Calculated properties

## Sr<sub>6</sub>ScGa(BO<sub>3</sub>)<sub>6</sub>(31-42) surface [R-3], outermost layer 2 O, subsurface Sr<sub>2</sub>B<sub>3</sub>O<sub>4</sub>, from the bulk band edges
HSE06 hybrid DFT results
valence band maximum below the vacuum level: 6.84 eV

## Magnéli phase Ti<sub>6</sub>O<sub>11</sub>(010) surface, outermost layer O, subsurface TiO, from the bulk band edges
HSE06 hybrid DFT results
valence band maximum below the vacuum level: 4.43 eV

## Sr4IrO6 [R-3c], (10-11) surface, ending in Sr over 2 O, from the bulk band edges
r2SCAN meta-GGA results
valence band maximum below the vacuum level: 3.09 eV

## Cu<sub>2</sub>ZnSnS<sub>4</sub>(110) surface [I-4], outermost layer S, subsurface CuZn, from the bulk band edges
r2SCAN meta-GGA results
valence band maximum below the vacuum level: 5.68 eV
experiment: Cu2ZnSnS4 (I-4): ionisation energy = 5.28 eV (single crystal, XPS)

## SrZnO2 [Pnma], (101) surface, ending in Zn over Sr and O, from the bulk band edges
r2SCAN meta-GGA results
valence band maximum below the vacuum level: 4.43 eV

## Bi<sub>2</sub>MnCrO<sub>6</sub>(110) surface [P1], outermost layer O, subsurface O and O, from the bulk band edges
HSE06 hybrid DFT results
valence band maximum below the vacuum level: 5.13 eV

## Ga2AlN3 [Imm2], (100) surface, ending in Ga2AlN3 over Ga2AlN3, from the bulk band edges
r2SCAN meta-GGA results
valence band maximum below the vacuum level: 6.15 eV

## AgIn<sub>3</sub>P<sub>2</sub>Se<sub>2</sub>(114) surface [P-4m2], outermost layer AgIn<sub>3</sub>P<sub>2</sub>Se<sub>2</sub>, subsurface AgIn<sub>3</sub>P<sub>2</sub>Se<sub>2</sub>, from the bulk band edges
r2SCAN+rVV10 results
valence band maximum below the vacuum level: 5.30 eV

## Gd<sub>2</sub>Ti<sub>4</sub>O<sub>11</sub>(100) surface [C2/c], outermost layer O, subsurface Gd, from the bulk band edges
r2SCAN meta-GGA results
valence band maximum below the vacuum level: 7.03 eV

## Ca<sub>4</sub>RuO<sub>6</sub>(11-20) surface [R-3c], outermost layer Ca<sub>2</sub>O<sub>2</sub>, subsurface Ca, from the bulk band edges
r2SCAN meta-GGA results
valence band maximum below the vacuum level: 2.77 eV

## ZrS<sub>2</sub>(0001) surface [R-3m], outermost layer S, subsurface Zr, S and S, from the bulk band edges
HSE06 hybrid DFT results
valence band maximum below the vacuum level: 6.89 eV
experiment: ZrS2 (P-3m1): ionisation energy = 6.9 eV (single crystal, (001) face, photoemission threshold)

## ordered Hf<sub>0.75</sub>Zr<sub>0.25</sub>O<sub>2</sub>(001) surface [I-42m], outermost layer 2 O, subsurface 2 Hf, from the bulk band edges
r2SCAN meta-GGA results
valence band maximum below the vacuum level: 8.34 eV

## beta-Sr2SiO4 [P21/c], (010) surface, ending in half a plane of Sr2O2 over Sr, from the bulk band edges
HSE06 hybrid DFT results
valence band maximum below the vacuum level: 5.24 eV

## ZnTaO<sub>3</sub>(001) surface [P-1], outermost layer O, subsurface TaO, from the bulk band edges
r2SCAN meta-GGA results
valence band maximum below the vacuum level: 6.29 eV

## ZnSn<sub>2</sub>O<sub>5</sub>(001) surface [Cmcm], outermost layer O, subsurface SnO, from the bulk band edges
HSE06 hybrid DFT results
valence band maximum below the vacuum level: 7.54 eV

## ordered Mg<sub>0.25</sub>Cd<sub>0.25</sub>Zn<sub>0.5</sub>Te(102) surface [I-42m], outermost layer MgCdZn<sub>2</sub>Te<sub>4</sub>, subsurface MgCdZn<sub>2</sub>Te<sub>4</sub>, from the bulk band edges
HSE06 hybrid DFT results
valence band maximum below the vacuum level: 5.83 eV

## CsWCl<sub>6</sub>(133) surface [C2/c], outermost layer 2 Cl (out of CsWCl<sub>6</sub>), subsurface CsWCl<sub>4</sub> (out of CsWCl<sub>6</sub>) and CsWCl<sub>6</sub>, from the bulk band edges
r2SCAN+U+rVV10 results
valence band maximum below the vacuum level: 6.79 eV

## ordered BeGeAs<sub>1.5</sub>P<sub>0.5</sub>(11-1) surface [C2], outermost layer As, subsurface BeGe, from the bulk band edges
r2SCAN meta-GGA results
valence band maximum below the vacuum level: 5.17 eV

## W(PO<sub>4</sub>)F(11-1) surface [C2/c], outermost layer O, subsurface P, from the bulk band edges
HSE06 hybrid DFT results
valence band maximum below the vacuum level: 9.17 eV

## Ba2Ag2NiO2Se2 [I4/mmm], (001) surface, ending in half a plane of Ag over Se, from the bulk band edges
r2SCAN meta-GGA results
valence band maximum below the vacuum level: 5.24 eV

## Y<sub>3</sub>AsO<sub>6</sub>(010) surface [Cmc2<sub>1</sub>], outermost layer As, subsurface 2 O, O and 2 Y, from the bulk band edges
r2SCAN meta-GGA results
valence band maximum below the vacuum level: 4.50 eV

## beta-PbF<sub>2</sub>(111) surface, outermost layer F, subsurface Pb, from the bulk band edges
r2SCAN meta-GGA results
valence band maximum below the vacuum level: 7.02 eV

## Sr<sub>5</sub>Zr<sub>3</sub>F<sub>22</sub>(011) surface [P2<sub>1</sub>2<sub>1</sub>2], outermost layer F, subsurface 2 F, F and F, from the bulk band edges
HSE06 hybrid DFT results
valence band maximum below the vacuum level: 10.03 eV

## MgHg3Te4 [Pmn21], (110) surface, ending in HgTe over HgTe, HgTe and MgTe, from the bulk band edges
HSE06 hybrid DFT results
valence band maximum below the vacuum level: 5.52 eV